First-principles data

Q: What does GAM give for tetragonal CdGeS2 (space group P4/mmm) (keeping the MgGeS2 lattice)?
A: The calculated band gap is 0.0 eV.

Task: estimate the r2SCAN result for tetragonal Pt8Ti (space group I4/mmm).
Answer: lattice constant a 8.359 Å, lattice constant c 3.915 Å, density 19.53 g/cm³, mean distance to the nearest neighbour 2.730 Å, shortest distance from Pt to its first shell of neighbours 2.707 Å and longest distance from Pt to its first shell of neighbours 2.858 Å
Experimentally, it has a = 8.312, c = 3.897 Å (diffraction).

Q: What does HSE12s give for arsenopyrite-type IrN2 (under uniaxial strain of -0.5% in the [010] direction)?
A: The calculated band gap is 1.0 eV.

Q: What does r2SCAN give for PtFe4Ni3 (space group C2)?
A: The density of states within about 0.2 eV of the Fermi level is 0.742 states/eV per atom, the spin polarisation near the Fermi level is -65.16 % and the largest spin moment on one atom is 2.995 μB.

Task: estimate the PET-MAD-S 1.6 (machine-learned potential) result for Zr3Ir2PdGaAl2 (space group Amm2).
Answer: volume 17 Å³ per atom

Q: What does r2SCAN+D3(BJ) give for orthorhombic C10H4F2O2S (space group Pnma)?
A: The mean electron effective mass is 2.64 electron masses.

Q: What does MS0 give for tetragonal TlMoOF2 (space group P4/mmm)?
A: The calculated band gap is 0.0 eV.

Q: What does PBEsol give for rhombohedral TlICl6 (space group R-3m)?
A: The formation energy is -0.4 eV per atom.